First-principles data

face-centered cubic Pt, +1.5% biaxial strain in the (111) plane by r²SCAN → calculated band gap 0.00 eV [measured: unstrained Pt (Fm-3m): band gap 0 eV (a metal, no gap)]
La3Tl3S3TeSe2 [Cm] by r2SCAN0 → calculated band gap 3.26 eV
Bi4Se2S [R-3m], at 1.5 GPa by BEEF-vdW → calculated band gap 0.00 eV
MgHf2Au3 [P4/mmm], at 7.5 GPa by HSE → calculated band gap 0.00 eV
CaAuPtGe2 [I-4m2] by HSE → calculated band gap 0.00 eV
TaSnS2Se2 [C2/m] by r²SCAN → calculated band gap 0.00 eV
GaAl4P3As2 [R3m] by GGA-PBEsol → calculated band gap 0.98 eV
zinc-blende AlN, -1% biaxial strain in the (001) plane by LDA → calculated band gap 3.21 eV [measured: unstrained AlN (zinc blende, F-43m): band gap 5.34 eV (indirect)]
Rb2TeBr4I2 [C2/m] by evGW0@r2SCAN → calculated band gap 3.13 eV
Ba2AuP [Fm-3m], +0.75% biaxial strain in the (111) plane by HSE → calculated band gap 1.01 eV
InGaPAs [P3m1], on the lattice of InAlPAs by HLE17 → calculated band gap 0.53 eV
Ag4Li2InGa [Cmmm], on the lattice of Ag4Zn2InGa by r2SCAN+SOC → calculated band gap 0.00 eV
RaSrBr4 [R-3m] by DSH → calculated band gap 6.83 eV
W8NbMo [P-1], -1.5% biaxial strain in the (001) plane by HSE → calculated band gap 0.00 eV
SiGeO4 [P1] by DD-r2SCANH → calculated band gap 9.44 eV
half-Heusler LiZnAs [F-43m], at 4.5 GPa by B1WC → calculated band gap 1.67 eV [measured: LiZnAs (F-43m) at ambient pressure: band gap 1.51 eV (300 K, optical absorption edge)]
NaCdP [P6_3/mmc] by r2SCAN50 → calculated band gap 3.33 eV
MnSeF [P3m1] by PBEsol+DMFT → calculated band gap 0.00 eV
B5Bi2As2Sb [R3m], +1% biaxial strain in the (0001) plane by mTASK → calculated band gap 0.49 eV
NiSi [I4_1/amd] by HSE → calculated band gap 0.00 eV [measured: NiSi (Pnma): band gap 0 eV (metallic, no gap)]
delta-AuSn [P63/mmc] by vdW-DF3-opt1 → calculated band gap 0.00 eV [measured: band gap 0 eV (B8_1, a metal, no gap)]
double perovskite Ba2HoSbO6 by r2SCAN+SOC (remark: not the ground state) → calculated band gap 0.49 eV
MgCd3Te2S2 [Fmm2] by HSEsol → calculated band gap 1.66 eV
Ca2Mg2Au4AlGa [C222] by HSEsol → calculated band gap 0.00 eV
GeSi9C2 [Pmm2] by HSE (remark: doubtful) → calculated band gap 0.22 eV
Fe5Ga [Cmmm], -0.8% biaxial strain in the (001) plane by HSE → calculated band gap 0.00 eV
LiCuInAlTe4 [I-4], +2% uniaxial strain along [110] by HSE → calculated band gap 2.07 eV
BaGaPO [P3m1] by GGA-PBEsol → calculated band gap 1.60 eV
HfSnPtSe6 [R3], +2.4% biaxial strain in the (0001) plane by HSE06+D3(BJ) → calculated band gap 0.74 eV
Pb2ZnO2Br2 [C2/m] by DD-r2SCANH → calculated band gap 3.83 eV
HfPdCuIn [F-43m], +3% biaxial strain in the (110) plane by LDA → calculated band gap 0.00 eV
RhAlF6 [R-3] by HISS → calculated band gap 5.69 eV